Simulation summary

Formula  Space group  System  Functional  Electron affinity [eV]  measured
InAs  -  (110) film, about 13 Å thick  HSE06@PBE  4.29  -
B2 RbI  -  (110) surface plane, 18.5 Å film  PBE+D4  1.67  RbI (Fm-3m): electron affinity 1.1 eV
HfO2  Pca21  (100) surface plane, 7.8 Å film  r2SCAN meta-GGA  3.00  HfO2 (phase not stated): electron affinity 2.5 eV
ordered In0.8Ga0.2As0.4Sb0.6  R3m  (11-20) surface plane, 4.4 Å film  GGA-PBE  3.47  -
cubic BN  -  (110) surface plane, 10.2 Å film  vdW-DF-cx  4.25  BN (cubic, F-43m): electron affinity -0.3 eV
wurtzite CdTe  -  (10-10) surface plane, 16.2 Å film  GGA-PBE  4.24  CdTe (F-43m): electron affinity 4.28 eV
rutile GeO2  P42/mnm  (001) surface, 8.7 Å film  PBE+rVV10L  6.41  -
ordered GeS0.5Se0.5  Cm  (010) surface plane, 9.6 Å film  GGA-PBEsol  4.16  -